compound & space group & system & experiment & method & remark & result \\
\hline
GaAlN$_2$ & P3m1 & uniaxial strain ε = +2% along [0001] & Al0.5Ga0.5N (alloy, P63mc): electronic permittivity 4.4 (film, in the basal plane, infrared ellipsometry) & DFT (PBEsol) & - & wavenumber of the lowest-lying optical phonon at the Brillouin zone centre (negative if imaginary) 179.7 cm-1; mean electronic dielectric constant ε$_∞$ 5.189; zero-frequency electronic refractive index (directional average) 2.278; linear birefringence (e-ray index minus o-ray index) 0.059 \\
Ti$_2$SeS & Pmm2 & - & - & GFN1-xTB (tight binding) & - & density of states N(E) averaged over approximately E$_F$ ± 0.2 eV 3.092 states/eV per atom; Fermi velocity averaged over the Fermi surface 0.387 10⁵ m/s \\
GeZrO$_4$ & P-4m2 & - & GeZrO4 (I41/a): highest zone-centre phonon 802 cm⁻¹ (powder, Raman spectroscopy) & vdW-DF-cx & without LO-TO splitting & highest Γ-point phonon frequency 702 cm-1 \\
CdSnPBi & R3m & - & - & PBE+D3(BJ) & - & wavenumber of the lowest-lying optical phonon at the Brillouin zone centre (negative if imaginary) 34.81 cm-1 \\
InGa$_4$N$_5$ & I-4m2 & - & - & PET-OMAD-S+D3(BJ) (machine-learned potential) & - & elastic stiffness constant C$_{44}$ 114.2 GPa; Poisson's ratio from the Hill-averaged bulk and shear moduli 0.293; calculated Vickers hardness (empirical relation) 12.75 GPa; longitudinal wave speed c$_L$ in a polycrystal 6.684 km/s; transverse acoustic velocity v$_T$ in polycrystalline form 3.616 km/s; θ$_D$ from the mean sound velocity 525.9 K \\
Pb$_2$Zr$_2$Se$_3$Te$_3$ & Amm2 & - & - & rev-vdW-DF2 & - & E$_f$ -0.69 eV atom⁻¹ \\
Al4AsSb3 & P3m1 & - & - & DFT (PBE) & - & E$_f$ -0.21 eV atom⁻¹ \\
lithium chloride (LiCl) & I4/mmm & - & - & rev-vdW-DF2 & - & CBM effective mass 0.53 m0 \\
SnSiO$_4$ & P2 & (100) biaxial strain, ε = +0.8% & - & DFT (PBEsol) & - & strain energy E$_s$ 0.179 meV/atom; mean in-plane stress σ$_∥$ (positive = tensile) 0.448 GPa \\
Hf$_2$ZrTiN$_4$ & Cm & (001) biaxial strain, ε = +1.5% & - & PET-MAD-S 1.6 (machine-learned potential) & - & strain energy E$_s$ 7.131 meV/atom; mean in-plane stress σ$_∥$ (positive = tensile) 6.516 GPa \\
TaW & Cmmm & - & - & LAK & - & atomic volume 17.5 Å³ per atom \\
Rb$_2$Cr$_6$O$_{13}$ & C2/m & - & - & PBE+U & - & magnetic moment 0.57 μB per atom \\
YGa$_2$AlN$_4$ & P-42m & - & - & optB88-vdW & - & CBM effective mass 0.22 m0 \\
SrGd$_2$Ag$_8$Ga$_3$ & C2/m & - & - & PBE+U & - & magnetic moment 1.06 μB per atom \\
AlBP$_2$ & P3m1 & - & - & DFT (PBEsol) & - & E$_f$ -0.20 eV atom⁻¹ \\
BeTe$_3$ & P-42$_1$m & - & - & DFT (PBEsol) & without LO-TO splitting & highest Γ-point phonon frequency 334 cm-1 \\
CdMgGa$_4$O$_8$ & F-43m & (001) biaxial strain, ε = +1% & - & HSE06@PBE & - & theoretical E$_g$^dir 3.783 eV \\
YAgTe$_2$ & P-42$_1$m & uniaxial strain ε = -1% along [110] & - & WC & - & theoretical E$_g$^dir 0.808 eV \\
MgAg$_5$Cd$_4$ & P4/mmm & (110) biaxial strain, ε = -1% & - & r2SCAN meta-GGA & - & density of states N(E) averaged over approximately E$_F$ ± 0.2 eV 0.240 states/eV per atom; strain energy E$_s$ 2.155 meV/atom; mean in-plane stress σ$_∥$ (positive = tensile) -1.741 GPa \\
Ni$_7$PbO$_{12}$ & R-3 & - & - & PBE+U & - & atomic volume 9.8 Å³ per atom \\
YSc$_5$N$_6$ & P-3m1 & - & - & PET-OMAD-S (machine-learned potential) & - & elastic stiffness constant C$_{44}$ 157.3 GPa; Poisson's ratio from the Hill-averaged bulk and shear moduli 0.184; longitudinal wave speed c$_L$ in a polycrystal 9.237 km/s; transverse acoustic velocity v$_T$ in polycrystalline form 5.750 km/s; θ$_D$ from the mean sound velocity 832.3 K \\
InGa$_5$N$_6$ & P3m1 & - & - & GFN1-xTB (tight binding) & - & atomic volume 13.6 Å³ per atom \\
In$_2$GaAlSe$_6$ & P-6m2 & - & - & DFT (PBEsol) & - & atomic volume 24.3 Å³ per atom \\
InBiS$_2$ & P-6m2 & - & - & DFT (PBE) & - & atomic volume 30.4 Å³ per atom \\